DFT results

PET-OMAD-S (machine-learned potential) predicts that t-ZrO$_{2}$ has a shear modulus (Hill average) of 80.51 GPa, a Young's modulus (Hill average) of 210.6 GPa, an elastic constant C11 of 362.0 GPa, an elastic constant C12 of 206.9 GPa, an elastic constant C13 of 64.30 GPa and an elastic constant C33 of 296.5 GPa. As measured, ZrO2 (P42/nmc) has a Young's modulus of 210 GPa (tetragonal, ceramic, Y2O3-stabilised (Y-TZP)). As measured, ZrO2 (baddeleyite, P21/c) has a shear modulus of 97 GPa.
SevenNet-l3i5+D3(BJ) (machine-learned potential) predicts that trigonal Ba$_{3}$Al$_{3}$Ge$_{2}$SbO$_{14}$ (P321, No. 150) has a shear modulus (Hill average) of 46.19 GPa, a Young's modulus (Hill average) of 119.8 GPa, an elastic constant C11 of 146.3 GPa, an elastic constant C12 of 66.36 GPa, an elastic constant C13 of 73.55 GPa and an elastic constant C33 of 166.8 GPa.
GGA-PBEsol gives NaCl-type BaO a shear modulus (Hill average) of 37.63 GPa, a Young's modulus (Hill average) of 97.27 GPa, an elastic constant C11 of 136.1 GPa, an elastic constant C12 of 49.07 GPa and an elastic constant C44 of 34.16 GPa. In experiments on it, the shear modulus is 36.7 GPa, the C11 is 121 GPa (rocksalt), the C12 is 48.1 GPa (single crystal, 293 K, ultrasonic) and the C44 is 33.7 GPa (experimental value quoted from Madelung's handbook).
r²SCAN gives orthorhombic GeSi$_{5}$C$_{6}$ (C222, No. 21) a shear modulus (Hill average) of 196.2 GPa, a Young's modulus (Hill average) of 454.2 GPa, a Poisson's ratio (Hill average) of 0.157, a Vickers hardness (empirical estimate) of 29.63 GPa and a longitudinal speed of sound in a polycrystal of 11.38 km/s.
PET-OMAD-S (machine-learned potential) predicts that trigonal CaAs$_{2}$O$_{6}$ (P$\bar{3}$1m, No. 162) has a shear modulus (Hill average) of 62.04 GPa, a Young's modulus (Hill average) of 158.8 GPa, an elastic constant C11 of 291.0 GPa, an elastic constant C12 of 118.2 GPa, an elastic constant C13 of 56.39 GPa and an elastic constant C33 of 138.9 GPa.
HSE predicts that tetragonal FeCuN (P4/nmm, No. 129) (remark: doubtful) has a shear modulus (Hill average) of 66.62 GPa, a Young's modulus (Hill average) of 173.4 GPa, an elastic constant C11 of 294.9 GPa, an elastic constant C12 of 72.12 GPa, an elastic constant C13 of 103.4 GPa and an elastic constant C33 of 183.8 GPa.
SevenNet-l3i5 (machine-learned potential) predicts that trigonal SrAlSi$_{2}$ (P$\bar{3}$m1, No. 164) has a shear modulus (Hill average) of 21.27 GPa, a Young's modulus (Hill average) of 57.11 GPa, an elastic constant C11 of 96.98 GPa, an elastic constant C12 of 50.17 GPa, an elastic constant C13 of 44.84 GPa and an elastic constant C33 of 75.47 GPa.
MACE-MPA-0 (machine-learned potential) gives tetragonal BSi$_{2}$As (I$\bar{4}$2d, No. 122) a shear modulus (Hill average) of 43.44 GPa, a Young's modulus (Hill average) of 110.1 GPa, an elastic constant C11 of 114.0 GPa, an elastic constant C12 of 55.27 GPa, an elastic constant C13 of 60.94 GPa and an elastic constant C33 of 127.8 GPa.
EAM (force field) gives orthorhombic Ta$_{4}$CuNi$_{2}$ (Cmmm, No. 65) a shear modulus (Hill average) of 34.35 GPa, a Young's modulus (Hill average) of 95.09 GPa, a highest zone-centre vibration of the computed cell of 331.8 cm⁻¹, an energy of mixing from Ta4Cu3 and Ta4Ni3 in the P6/mmm structure of 5.429 meV/atom, a Poisson's ratio (Hill average) of 0.384 and a longitudinal speed of sound in a polycrystal of 3.562 km/s.
PET-OMat-S+D3(BJ) (machine-learned potential) predicts that trigonal BeZn$_{2}$SeTe$_{2}$ (P3m1, No. 156) has a shear modulus (Hill average) of 28.96 GPa, a Young's modulus (Hill average) of 74.23 GPa, an elastic constant C11 of 100.4 GPa, an elastic constant C12 of 35.02 GPa, an elastic constant C13 of 30.06 GPa and an elastic constant C33 of 118.9 GPa.
GGA-PBEsol gives cubic SrZrF$_{6}$ (Fm$\bar{3}$m, No. 225) a shear modulus (Hill average) of 18.95 GPa, a Young's modulus (Hill average) of 50.56 GPa and a Poisson's ratio (Hill average) of 0.334.
GGA-PBEsol gives orthorhombic ordered Cs$_{0.75}$Rb$_{0.25}$Cl (Cmmm, No. 65) a shear modulus (Hill average) of 6.98 GPa, a Young's modulus (Hill average) of 18.14 GPa, a Poisson's ratio (Hill average) of 0.299, a longitudinal speed of sound in a polycrystal of 2.723 km/s and a transverse speed of sound in a polycrystal of 1.458 km/s.
HSE predicts that orthorhombic CoBiSe (Pmn2$_{1}$, No. 31) has a shear modulus (Hill average) of 68.65 GPa, a Young's modulus (Hill average) of 166.8 GPa, a Poisson's ratio (Hill average) of 0.215, a longitudinal speed of sound in a polycrystal of 4.396 km/s, a transverse speed of sound in a polycrystal of 2.649 km/s and an elastic Debye temperature of 323.3 K.
PET-OMAD-S (machine-learned potential) predicts that monoclinic In$_{3}$AlGa$_{2}$P$_{6}$ (C2/m, No. 12) has a shear modulus (Hill average) of 46.61 GPa, a Young's modulus (Hill average) of 117.9 GPa, a highest zone-centre vibration of the computed cell of 320.1 cm⁻¹, a Poisson's ratio (Hill average) of 0.265, a longitudinal speed of sound in a polycrystal of 5.253 km/s and a transverse speed of sound in a polycrystal of 2.971 km/s.